* Cs2KCoC6N6 in Fm-3m: PET-OMat-S (machine-learned potential) polycrystalline longitudinal sound velocity 3.491 km/s, v_t (polycrystal) 1.746 km/s, Θ_D (elastic) 201.0 K
* LaIrSbO6 in P312: PBEsol+SOC total magnetic moment per atom 0.02 μB per atom
* Sn3Zn3Se5Te in P4mm: r2SCAN formation enthalpy -0.38 eV/atom
* cubic double perovskite Ba2FeMoO6, (110) plane strained biaxially by -2.4%, remaining dimensions unchanged: PBEsol electronic density of states near the Fermi level (within about 0.2 eV) 0.171 states/eV per atom, spin polarisation of the electronic states near the Fermi level -96.79 %, maximum local spin moment 3.673 μ_B, E_strain 19.28 meV/atom, average of the two in-plane principal stresses (tension taken as positive) -10.21 GPa [experiment: Ba2FeMoO6 (Fm-3m): ordered moment = 4.1 μB (for Fe, give or take 0.1, at 10 K, by neutron diffraction, on a powder)]
* L12 Au3Cu, under biaxial strain of +2% in the (111) plane: r2SCAN average of the two in-plane principal stresses (tension taken as positive) 2.890 GPa
* ordered Sn0.5Ge0.4375Si0.0625 in P3m1, under biaxial strain of +0.5% in the (11-20) plane: PET-OMat-S (machine-learned potential) cell volume per atom 30.1 Å^3/atom
* NiSb4Te7 in P-3m1, under an applied pressure of 4 GPa: rev-vdW-DF2 (remark: doubtful: the average over energy may be far from the value at the Fermi level itself, and can even change the other way) electronic density of states near the Fermi level (within about 0.4 eV) 0.464 states/eV per atom
* ReWCr10 in P-1, under biaxial strain of +2% in the (001) plane: HSE06 calculated E_g 0.00 eV